{"compound": "cubic scandium(III) fluoride", "method": "HSE06 hybrid DFT", "remark": "of the electrons alone, at long wavelengths", "refractive index": 1.42, "birefringence": 0.000, "experiment": "refractive index = 1.4 (single crystal, refractometry at 589 nm)"}
{"compound": "orthorhombic BaMgF4 (barium magnesium tetrafluoride)", "space_group": "Cmc2_1", "method": "PBE+D3", "remark": "of the electrons alone, at long wavelengths", "refractive index": 1.52, "birefringence": 0.0328, "experiment": "refractive index = 1.439 (at 1060 nm, least principal value)"}
{"compound": "Ba5Nb4O15", "space_group": "P-3m1", "method": "revPBE+D3", "remark": "of the electrons alone, at long wavelengths", "refractive index": 2.24, "birefringence": 0.142}
{"compound": "rock salt silver monochloride", "space_group": "Fm-3m", "method": "HSEsol", "remark": "of the electrons alone, at long wavelengths", "refractive index": 2.10, "birefringence": 0.000, "experiment": "refractive index = 2.071 (at 589.3 nm)"}
{"compound": "monoclinic CaTe2O5", "space_group": "P2_1/c", "method": "BLYP", "remark": "of the electrons alone, at long wavelengths", "refractive index": 1.85, "birefringence": 0.198}
{"compound": "TbMnO3", "space_group": "Pnma", "method": "RPBE", "remark": "of the electrons alone, at long wavelengths", "refractive index": 2.66, "birefringence": 0.163}
{"compound": "orthorhombic bismuth orthoniobate", "method": "HSE06+D3", "remark": "of the electrons alone, at long wavelengths", "refractive index": 2.29, "birefringence": 0.0767}
{"compound": "orthorhombic stannous sulfide", "space_group": "Pnma", "system": "after r2SCAN+rVV10 structural relaxation", "method": "r2SCAN+rVV10 with independent particles and G0W0's gap", "remark": "at long wavelengths", "refractive index": 3.41, "birefringence": 0.189, "experiment": "SnS (Pnma): refractive index = 3.6 (single crystal, doped, infrared reflectivity)"}
{"compound": "ZrSiO4", "space_group": "I41/amd", "method": "r2SCAN meta-GGA", "remark": "of the electrons alone, at long wavelengths", "refractive index": 1.97, "birefringence": 0.0520, "experiment": "refractive index = 1.923 (zircon, at 589.3 nm, 293 K), size of the birefringence = 0.055 (zircon, at 589 nm)"}
{"compound": "rhombohedral potassium iodate", "method": "PBE+D3", "remark": "of the electrons alone, at long wavelengths", "refractive index": 1.97, "birefringence": 0.152, "experiment": "KIO3 (monoclinic): refractive index = 1.7 (single crystal, at 589 nm, least principal value)"}
{"compound": "CoNb2O6", "space_group": "Pbcn", "system": "on the r2SCAN structure", "method": "HSE06 hybrid DFT", "remark": "on the structure from r²SCAN, of the electrons alone, at long wavelengths", "refractive index": 2.24, "birefringence": 0.121}
{"compound": "tetragonal scheelite bismuth vanadium tetraoxide", "system": "based on the r2SCAN crystal structure", "method": "r2SCAN with independent particles and HSE06's gap, at 589 nm", "refractive index": 2.61, "birefringence": 0.210, "experiment": "BiVO4 (phase not stated): refractive index = 2.45 (single crystal, at 670 nm, mean refractive index)"}